EuGe2-type BaSi2: calculated and measured properties

### Superconducting temperature
| source | value | notes |
|---|---|---|
| lab | 6.8 K | EuGe2 type, high-pressure-synthesised form |
| isotropic Eliashberg theory in r²SCAN | 0.1 K | calculated |
| r²SCAN, by Allen and Dynes formula | 0.14 K | calculated |
| r²SCAN, by McMillan's formula | 0.14 K | calculated |
| anisotropic Eliashberg theory in PBEsol | 0.3 K | calculated |
| isotropic Eliashberg theory in PBEsol | 0.3 K | calculated |
| DFT (r2SCAN) | 0.11 K | calculated |

### Lattice constant a
| source | value | notes |
|---|---|---|
| lab | 4.061 Å | polycrystal, powder XRD |
| lab | 4.047 Å | high-pressure form, EuGe2 type, X-ray diffraction |
| lab | 4.065 Å | polycrystal, powder XRD |
| DFT (r2SCAN) | 4.057 Å | calculated |
| DFT (PBEsol) | 4.047 Å | calculated |
| DFT (PBE) | 4.071 Å | calculated |